{"compound": "Co₂RhNi₂Al₅", "space_group": "P4mm", "method": "AM05+SOC", "calculated electronic band gap [eV]": 0.00}
{"compound": "Au₄In₃Sn₂Sb", "space_group": "P3m1", "method": "LDA", "calculated electronic band gap [eV]": 0.00}
{"compound": "Pd₅Zn₃", "space_group": "Cmmm", "method": "OFR2", "calculated electronic band gap [eV]": 0.00}
{"compound": "Hf2PdSi2", "space_group": "P4/mbm", "method": "r²SCAN", "calculated electronic band gap [eV]": 0.00}
{"compound": "WCo₄Rh₄", "space_group": "Cm", "system": "+2% biaxial strain in the (100) plane", "method": "HSE", "calculated electronic band gap [eV]": 0.00}
{"compound": "Au₅Cu₃", "space_group": "I4mm", "method": "HSE", "calculated electronic band gap [eV]": 0.00}
{"compound": "C₂₀H₁₄N₂", "space_group": "P1̄", "system": "at 2 GPa", "method": "DD-RSH-CAM", "calculated electronic band gap [eV]": 3.60}
{"compound": "InTeCl", "space_group": "C2/m", "method": "GW (G0W0 from HSE06)", "remark": "doubtful: the cells may differ in a second way, such as a distortion that only some of them made, so their differences needn't come from the stated change", "calculated electronic band gap [eV]": 2.70}
{"compound": "1T-WS₂", "method": "sX-LDA", "calculated electronic band gap [eV]": 0.00, "expt.": "WS2 (phase not stated): band gap = 1.4 eV (n-type, approximate value)"}
{"compound": "C10H5FN2", "space_group": "P-1", "system": "at 1.5 GPa", "method": "r2SCAN+D3(BJ)", "calculated electronic band gap [eV]": 2.25}
{"compound": "AgSnSb", "space_group": "P3m1", "system": "-0.5% biaxial strain in the (0001) plane", "method": "GGA-PBEsol", "calculated electronic band gap [eV]": 0.00}
{"compound": "Li₂TlGaSe₄", "space_group": "I4̄2m", "system": "+4.5% shear strain between [001] and [110]", "method": "GGA-PBEsol", "calculated electronic band gap [eV]": 0.66}
{"compound": "Hg₂Zn₃SSe₄", "space_group": "R3m", "method": "LDA", "calculated electronic band gap [eV]": 0.00}
{"compound": "HfTi₄MoSi₄", "space_group": "P4/m", "system": "+2.4% uniaxial strain along [110], other dimensions held", "method": "r²SCAN", "calculated electronic band gap [eV]": 0.00}
{"compound": "PbSi4O9", "space_group": "C2", "method": "HSE", "calculated electronic band gap [eV]": 4.90}
{"compound": "Ti₃AlC₂ MAX phase", "system": "-1% biaxial strain in the (11-20) plane", "method": "HSE", "calculated electronic band gap [eV]": 0.00, "expt.": "unstrained Ti3AlC2 (MAX phase, P63/mmc): band gap = 0 eV (a metal, no gap)"}
{"compound": "In₄SiS₄", "space_group": "Cc", "method": "GGA-PBEsol", "calculated electronic band gap [eV]": 0.60}
{"compound": "Os2Fe4GaSn", "space_group": "Amm2", "system": "-1.2% biaxial strain in the (010) plane", "method": "rVV10", "calculated electronic band gap [eV]": 0.00}
{"compound": "LuZnGe", "space_group": "P6₃/mmc", "system": "on the lattice of LaZnGe", "method": "GGA-PBEsol", "calculated electronic band gap [eV]": 0.00}
{"compound": "Ag2ZnSiS4", "space_group": "I-4", "system": "-1.5% biaxial strain in the (001) plane", "method": "AM05", "calculated electronic band gap [eV]": 1.81, "expt.": "unstrained Ag2ZnSiS4 (monoclinic, Pc): band gap = 3.28 eV (direct)"}
{"compound": "BaHfBi₂O₈", "space_group": "C2/m", "method": "LDA", "calculated electronic band gap [eV]": 0.63}
{"compound": "InAg₂Sn₄", "space_group": "C2/m", "method": "r²SCAN", "calculated electronic band gap [eV]": 0.00}
{"compound": "DyIrAl₂", "space_group": "Cmcm", "system": "on the lattice of DyNiAl2", "method": "HSE", "calculated electronic band gap [eV]": 0.00}
{"compound": "Sn2GeC", "space_group": "I-42d", "method": "r²SCAN", "remark": "doubtful: the gap is so narrow that the bands may be crossed or inverted", "calculated electronic band gap [eV]": 0.06}
{"compound": "Pb₃GeSe₄", "space_group": "I4/mmm", "method": "GGA-PBEsol", "calculated electronic band gap [eV]": 0.00}
{"compound": "Pb₄AgAuO₆", "space_group": "Cmcm", "system": "at 20 GPa", "method": "M08-SO", "calculated electronic band gap [eV]": 3.65}
{"compound": "CaCd2S3", "space_group": "C2/m", "system": "on the lattice of CaMg2S3", "method": "HSE12", "calculated electronic band gap [eV]": 3.08}
{"compound": "InGaS3", "space_group": "P61", "system": "at 4.5 GPa", "method": "r²SCAN", "calculated electronic band gap [eV]": 2.78, "expt.": "InGaS3 (P61) at ambient pressure: band gap = 2.73 eV (imaging spectroscopic ellipsometry)"}
{"compound": "LiPd₂In", "space_group": "Fm3̄m", "method": "HSE", "calculated electronic band gap [eV]": 0.00}
{"compound": "SrCaNI", "space_group": "P6̄m2", "system": "P3m1 order with 0% unlike pairs", "method": "DD-r2SCANH", "calculated electronic band gap [eV]": 3.57}
{"compound": "Ni₁₂AlAgCu₂", "space_group": "P1̄", "system": "+3% biaxial strain in the (010) plane, other dimensions held", "method": "HSE", "calculated electronic band gap [eV]": 0.00}
{"compound": "LiOsAs₂O₆", "space_group": "R3", "method": "GGA-PBEsol", "calculated electronic band gap [eV]": 0.31}